Computed values

Formula & Space group & System & Functional & Calculated band gap [eV] & expt. \\
\hline
niobium disulfide & P6_3mc, #186 & isolated sheet, 3-layer & PBE+D3(BJ) & 0.0 & bulk NbS2 (2H, P63/mmc): band gap = 0 eV (a metal, no gap) \\
TiGeO4(010) surface & Cmmm, #65 & 6.4 Å thin film & PBEsol & 1.8 & - \\
wurtzite ZnS & P63mc & - & HSE06@PBE & 3.5 & band gap = 3.91 eV (2H, 2 K, gap at Gamma) \\
AuSn2Sb2 & Aea2, #41 & - & PBEsol & 0.0 & - \\
Ta2O5 & C2/m & (001) surface, 13.8 Å film & HSE06@PBE & 4.0 & Ta2O5 (phase not stated): band gap = 4.0 eV (n-type) \\
W2S3Se & Cm, #8 & isolated sheet, 1 monolayer & HSE06 & 2.4 & - \\
GaSb & Pa-3 & (001) surface, 11.3 Å film & PBE & 0.0 & bulk GaSb (F-43m): band gap = 0.67 eV (direct) \\
MgZn2Te3 & P3m1, #156 & - & HSE06@PBE & 2.2 & - \\
MgIn2Se4 & R-3m & - & PBEsol+D3 & 0.3 & - \\
protactinium dicarbide(001) surface & I4/mmm, #139 & 9.1 Å thin film & r²SCAN+SOC & 0.0 & - \\
marcasite-type RuSb2 & Pnnm & - & revTPSS & 0.0 & band gap = 0.33 eV (electrical transport) \\
NaLi2Sc3N3Cl3(010) surface & Cm, #8 & 15.0 Å thin film & r2SCAN & 3.2 & - \\